Task: estimate the DFT (PBEsol) result for A15 Ta3Au in Pm-3n (+1% uniaxial strain along [001]).
Answer: volume 17.4 Å³ per atom
In experiments on unstrained Ta3Au (Pm-3n), the volume is 17.78 Å³/atom (diffraction).

Q: What does PET-OMAD-S (machine-learned potential) give for rhombohedral GaAl3As3Bi in R3m?
A: The wavenumber of the lowest-lying optical phonon at the Brillouin zone centre (negative if imaginary) is 53.08 cm^-1, the κl,avg (300 K) is 15.60 W/mK, the κL perpendicular to c at 300 K is 15.10 W/mK, the c-axis lattice thermal conductivity at 300 K is 16.59 W/mK and the average lattice thermal conductivity of the isotopically pure crystal at 300 K is 15.66 W/mK.

Task: estimate the r²SCAN+D4 result for orthorhombic KRbCl2F2 in Cmcm (remark: doubtful).
Answer: directional harmonic mean hole mass ⟨1/mh*⟩⁻¹ 3.223 m₀

Task: estimate the PET-OMat-S (machine-learned potential) result for cubic LiScNiSi in F-43m (+2.4% equibiaxial strain in (001)).
Answer: volume 13.7 Å³ per atom